Hf₃NbN₄ [No. 47] | MACE-MPA-0 (machine-learned potential) | K0: 273 GPa
NaSr₂LiCl₆ [No. 146] | DFT (r2SCAN) | hole effective mass (harmonic mean over directions): 1.611 m₀
inverse perovskite Sc₃InN, -2% strain applied along the [111] axis | DFT (LDA) | volume: 17 Å³/atom; vs expt.: unstrained Sc3InN (Pm-3m): volume = 17.60 Å³/atom (diffraction)
CdNiC₂O₆ [No. 148], +2% (0001) biaxial strain | hybrid DFT (HSE06) | magnetic moment per atom: 0.2 Bohr magnetons per atom